DFT results

In the lab, unstrained SiO2 (P3221) shows a volume of 12.56 Å³/atom (298 K, diffraction). DFT-PBEsol predicts that SiO$_2$ (P2$_1$/c, no. 14) (-2% biaxial strain in the (001) plane) has a volume of 15.8 Å³ per atom.
r2SCAN+rVV10 gives AgNiRhCl$_6$ (P$\bar{3}$1m, no. 162) an energy of formation of -0.87 eV per atom.
PET-OMat-S (machine-learned potential) predicts that Ga4AlAsP4 (Imm2) has a bulk modulus of 74 GPa.
r2SCAN+rVV10 gives Sn2ZnO3 (P21/m) an energy of formation of -1.36 eV per atom.
r2SCAN+rVV10 predicts that Sc$_3$Ga$_2$N$_5$ (I$\bar{4}$m2, no. 119) has an energy of formation of -1.39 eV per atom.
PBE0 gives Cu2HgSnTe4 (I-42m, no. 121) (+3% biaxial strain in the (100) plane, other dimensions held) (remark: doubtful: the run may have ended in a false, metastable or unconverged electronic or spin state) a theoretical band gap of 0.20 eV.
DFT-PBEsol predicts that Mg$_2$CuGaSe$_4$ (I$\bar{4}$, no. 82) (at 2 GPa) has an onset of strong absorption (10 per μm) of 2.204 eV, a reflectance at 589 nm of 27.35 %, a refractive index at 589 nm of 3.158, an extinction coefficient at 589 nm of 0.317, a refractive index at 193 nm of 2.159 and an extinction coefficient at 193 nm of 2.210.
DFT-PBEsol gives TaTiW2Si4C8 (Cm) a volume of 11.6 Å³ per atom.
DFT-HSE06 predicts that ScNi$_6$Zn (P$\bar{6}$m2, no. 187) has a net moment of 0.31 μB per atom.
DFT-r2SCAN gives N (Immm, no. 71) (at 3 GPa) (remark: doubtful) a hole mass (harmonic mean over directions) of 3.586 m_e.
DFT-r2SCAN gives Co$_3$Pd$_5$ (P4/mmm, no. 123) a volume of 13.7 Å³ per atom.
DFT-r2SCAN gives Cs$_2$Li$_4$ReO$_6$ (P$\bar{3}$m1, no. 164) an energy of formation of -1.82 eV per atom.